First-principles data

formula, space group, system, theory, result, experiment
copper gold aluminum telluride (CuAuAl2Te4), "I-4, No. 82", CB electrons, r2SCAN+SOC, highest power factor over relaxation time (300 K) 13 ×10¹⁰ W/(m K² s); highest power factor over relaxation time (600 K) 44 ×10¹⁰ W/(m K² s); highest power factor over relaxation time (900 K) 75 ×10¹⁰ W/(m K² s), -
CsGeI3, R3m, -, r2SCAN+rVV10, volume 42.0 Å³ per atom, "volume 42.79 Å³/atom (293 K, diffraction)"